First-principles data

| compound | space group | experiment | theory | remark | volume [Å³ per atom] |
|---|---|---|---|---|---|
| tetragonal FeRh₃Al₂ intermetallic | P4/mmm | - | GGA-PBEsol | - | 13.1 |
| monoclinic Ti₄Ta₂MoWAl₁₆ | Pm | - | GGA-PBEsol | doubtful: the cells may differ in a second way, such as a distortion that only some of them made, so their differences needn't come from the stated change | 15.5 |
| monoclinic Al₄S₄TeSe | Cm | - | r²SCAN+D3(BJ) | - | 22.5 |
| β-Zn₂V₂O₇ | C2/m | volume 12.71 Å³/atom (diffraction) | r²SCAN | - | 12.1 |
| orthorhombic NbW intermetallic | Amm2 | - | r²SCAN | - | 16.8 |
| IrRh2Zn | I-4m2 | - | PET-OMAD-S (machine-learned potential) | - | 13.5 |
| tetragonal BaMg₂As₂ (barium magnesium arsenide) | I4/mmm | - | PET-OMat-S (machine-learned potential) | - | 26.4 |
| rhombohedral TaIr₃ intermetallic | R3̄m | TaIr3 (Pm-3m): volume 14.70 Å³/atom (diffraction) | r²SCAN | - | 14.8 |
| monoclinic KTi₃O₆ (potassium titanium oxide) | P2₁/m | - | GGA-PBEsol | - | 11.8 |
| rhombohedral InGa₂AlO₆ (indium gallium aluminum oxide) | R3̄ | - | HSE | - | 10.5 |
| orthorhombic In₃Ga₂PSb₄ | Imm2 | - | r²SCAN | - | 30.6 |
| tetragonal CaPdAuAg intermetallic | I4̄m2 | - | GGA-PBEsol | - | 18.1 |
| orthorhombic RbLi₂F₃ (rubidium lithium fluoride) | Immm | - | SevenNet-l3i5 (machine-learned potential) | - | 13.1 |
| Sc₂CF₂ MXene | - | - | BEEF-vdW | - | 13.5 |
| orthorhombic ordered Al₀.₅In₀.₅N | Cmmm | - | PET-MAD-S 1.6 (machine-learned potential) | - | 13.3 |
| orthorhombic Co₄NiAg₃ intermetallic | Cmmm | - | DFT-LDA | - | 12.4 |
| orthorhombic AuCu₂SbS₄ | Fmm2 | - | GGA-PBEsol | - | 20.3 |
| orthorhombic Pb₄SnSe₂STe₂ | Amm2 | - | MACE-MPA-0 (machine-learned potential) | - | 31.4 |
| tetragonal Cu₂Bi₂HfO₄Se₂ | I4/mmm | - | GGA-PBEsol | - | 15.0 |
| hexagonal HfAgZn intermetallic | P6̄2m | - | MACE-MPA-0 (machine-learned potential) | - | 17.9 |
| MgZrAg | P4/nmm | - | GGA-PBEsol | - | 19.9 |
| tetragonal Ni₂CuIn intermetallic | I4̄m2 | - | PET-OMat-S (machine-learned potential) | - | 13.3 |
| Ca3Ag2Zn7 | R-3m | - | SevenNet-0 (machine-learned potential) | - | 19.7 |
| rhombohedral SrAuO₂ (strontium gold oxide) | R3̄m | - | r²SCAN+D3(BJ)-ATM | - | 19.7 |